First-principles data

Ba2CoTaO6 (space group Fm-3m) by DFT (PBEsol) → a-axis lattice constant 7.893 Å
HfSnPtS6 (space group P3m1) by HSE06+D3 → a-axis lattice constant 3.591 Å, c lattice constant 17.38 Å
Cd5InHg2Zn4S12 (space group P3m1), middle pair by r2SCAN meta-GGA → a-axis lattice constant 8.076 Å, c lattice constant 20.20 Å, minimum distance between the two indium atoms 5.884 Å
Zn7S4Se3 (space group R3m), P_S (site 1 of 4), doped with 8.33% phosphorus by r2SCAN meta-GGA → a-axis lattice constant 3.890 Å, c lattice constant 67.04 Å, average bond length at the dopant site (4 nearest neighbors) 2.312 Å, change in average atomic volume 0.092 %
triclinic CaGe2O5, Ag_Ge (site 3 of 3), 1 of 8 replaced by HSE06 hybrid DFT → a-axis lattice constant 5.321 Å, lattice constant b 5.670 Å, c lattice constant 6.966 Å, average bond length at the dopant site (4 nearest neighbors) 2.010 Å, change in average atomic volume 1.204 %
WPt2Al4 (space group C2/m) by r2SCAN meta-GGA → a-axis lattice constant 7.411 Å, lattice constant b 4.278 Å, c lattice constant 7.325 Å, calculated density 10.36 g/cm3, mean nearest-neighbor separation 2.539 Å, average distance d_avg from W to the 14 nearest atoms 2.823 Å
Sc4Pd2Al (space group R-3m) by r2SCAN meta-GGA → a-axis lattice constant 4.672 Å, c lattice constant 22.28 Å
WPt8 (space group I4/mmm) by r2SCAN meta-GGA → a-axis lattice constant 8.383 Å, c lattice constant 3.913 Å, calculated density 21.07 g/cm3, mean nearest-neighbor separation 2.725 Å, shortest nearest-neighbor distance 2.696 Å
Mo2Ir3Rh3 (space group P-6m2) by r2SCAN meta-GGA → a-axis lattice constant 5.481 Å, c lattice constant 4.365 Å
CaCuO2 (space group P4/mmm), F substituting for O, 1 in 16 by r2SCAN meta-GGA → a-axis lattice constant 3.856 Å, c lattice constant 3.156 Å, average bond length at the dopant site (2 nearest neighbors) 2.012 Å, change in average atomic volume 0.911 %
CoAg (space group P-3m1) by r2SCAN meta-GGA → a-axis lattice constant 2.713 Å, c lattice constant 8.889 Å, calculated density 9.776 g/cm3, mean nearest-neighbor separation 2.544 Å, shortest nearest-neighbor distance 2.376 Å
Zr2PdAu (space group P4/mmm), Hg_Au, 1 of 8 replaced by r2SCAN meta-GGA → a-axis lattice constant 4.342 Å, c lattice constant 4.017 Å, average bond length at the dopant site (12 nearest neighbors) 3.019 Å, change in average atomic volume 0.427 %
CsGeBiBr6 (space group P312), Se substituting for Br, 1 in 18 by DFT (PBEsol) → a-axis lattice constant 7.222 Å, c lattice constant 7.997 Å, average bond length at the dopant site (2 nearest neighbors) 2.562 Å, change in average atomic volume -1.336 %
Rh6CoPt2 (space group C2/m) by r2SCAN meta-GGA → a-axis lattice constant 11.40 Å, lattice constant b 3.827 Å, c lattice constant 6.035 Å, calculated density 14.18 g/cm3, mean nearest-neighbor separation 2.661 Å, conventional-cell β 108.4 °
ordered RbCl0.2I0.8 (space group Immm) by r2SCAN meta-GGA → a-axis lattice constant 5.094 Å, lattice constant b 7.288 Å, c lattice constant 25.71 Å, calculated density 3.376 g/cm3, mean nearest-neighbor separation 3.565 Å, shortest nearest-neighbor distance 3.398 Å
WO2 (tungsten(IV) oxide) (space group Fm-3m) by r2SCAN meta-GGA → a-axis lattice constant 4.903 Å, calculated density 12.16 g/cm3, mean nearest-neighbor separation 2.123 Å, shortest nearest-neighbor distance 2.123 Å; vs measured: WO2 (P21/c): density = 10.8 g/cm³
Ca2Au8Sn (space group P-1), In_Au (site 4 of 4), 1 of 24 replaced by DFT (PBEsol) → a-axis lattice constant 4.973 Å, lattice constant b 5.714 Å, c lattice constant 8.466 Å, average bond length at the dopant site (9 nearest neighbors) 2.908 Å, change in average atomic volume 0.897 %
1T-niobium(IV) sulfide by rVV10 → a-axis lattice constant 3.412 Å, c lattice constant 5.929 Å, calculated density 4.362 g/cm3, mean nearest-neighbor separation 2.505 Å, average distance d_avg from Nb to the 6 nearest atoms 2.505 Å; vs measured: NbS2 (P-3m1): a = 3.42, c = 5.938 Å (film, 293 K, synchrotron powder XRD); NbS2 (rhombohedral, R3m): density = 4.4 g/cm³ (298 K)
Ti3Al (trititanium aluminide) (space group I4/mmm) by r2SCAN meta-GGA → a-axis lattice constant 3.960 Å, c lattice constant 8.489 Å
MgPb2SnS4 (space group P-1), Zn_Mg, 1 of 4 replaced by r2SCAN meta-GGA (remark: doubtful: the cells may differ in a second way, such as a distortion that only some of them made, so their differences needn't come from the stated change) → a-axis lattice constant 4.217 Å, lattice constant b 7.021 Å, c lattice constant 7.250 Å, change in average atomic volume 4.293 %
Pd3InAs (space group P1), Hg_In (site 1 of 2), 1 of 6 replaced by DFT (PBEsol) → a-axis lattice constant 4.196 Å, lattice constant b 5.585 Å, c lattice constant 7.512 Å, average bond length at the dopant site (11 nearest neighbors) 2.878 Å, change in average atomic volume 0.197 %
L21 MnCo2Al, Ni_Mn, 1 of 8 replaced by r2SCAN meta-GGA → a-axis lattice constant 5.656 Å, average bond length at the dopant site (8 nearest neighbors) 2.429 Å, change in average atomic volume -0.251 %
Sn4S3SeTe4 (space group P3m1), vanadium at the Sn position (site 1 of 4), 1 of 12 replaced by r²SCAN+D3(BJ) → a-axis lattice constant 3.897 Å, c lattice constant 25.18 Å, average bond length at the dopant site (6 nearest neighbors) 2.548 Å, change in average atomic volume -1.006 %
CuSbSe (space group Pmn21) by r2SCAN meta-GGA → a-axis lattice constant 3.843 Å, lattice constant b 5.267 Å, c lattice constant 6.338 Å, calculated density 6.841 g/cm3, mean nearest-neighbor separation 2.569 Å, shortest nearest-neighbor distance 2.535 Å
CuAl2O4 (copper(II) aluminate) (space group Fd-3m), Cl_O, 1 of 16 replaced by DFT (PBEsol) → a-axis lattice constant 8.180 Å, average bond length at the dopant site (4 nearest neighbors) 2.345 Å, change in average atomic volume 3.691 %
La2Cu2O5 (space group Pbam) by r2SCAN meta-GGA → a-axis lattice constant 5.444 Å, lattice constant b 10.50 Å, c lattice constant 3.891 Å; vs measured: a = 5.549, b = 10.477, c = 3.88 Å (diffraction, on the paper's own axes)
In3Ga2AlN6 (space group P2) by r2SCAN meta-GGA → a-axis lattice constant 4.767 Å, lattice constant b 4.734 Å, c lattice constant 7.395 Å
ZrS3 (zirconium trisulphide) (space group P21/m), In_Zr, 1 of 8 replaced by rVV10 → a-axis lattice constant 5.202 Å, lattice constant b 3.722 Å, c lattice constant 9.151 Å, average bond length at the dopant site (8 nearest neighbors) 2.881 Å, change in average atomic volume 2.562 %
Pt2B (space group Pnnm) by r2SCAN meta-GGA → a-axis lattice constant 4.257 Å, lattice constant b 5.628 Å, c lattice constant 3.277 Å, calculated density 16.96 g/cm3, mean nearest-neighbor separation 2.155 Å, shortest nearest-neighbor distance 2.155 Å
TaAs (tantalum monoarsenide) (space group I41md), Pb_As, 1 of 18 replaced by r2SCAN meta-GGA → a-axis lattice constant 3.466 Å, c lattice constant 11.73 Å, average bond length at the dopant site (6 nearest neighbors) 2.750 Å, change in average atomic volume 1.468 %
ZrNiBi (space group F-43m), Cu_Ni, 1 of 8 replaced by r2SCAN meta-GGA (remark: doubtful: the cell may not be fully relaxed) → a-axis lattice constant 6.260 Å, average bond length at the dopant site (8 nearest neighbors) 2.753 Å, change in average atomic volume 0.981 %
La2ZnGa2 (space group C2/m) by r2SCAN meta-GGA → a-axis lattice constant 10.89 Å, lattice constant b 4.643 Å, c lattice constant 11.14 Å, calculated density 6.506 g/cm3, mean nearest-neighbor separation 2.856 Å, conventional-cell β 119.0 °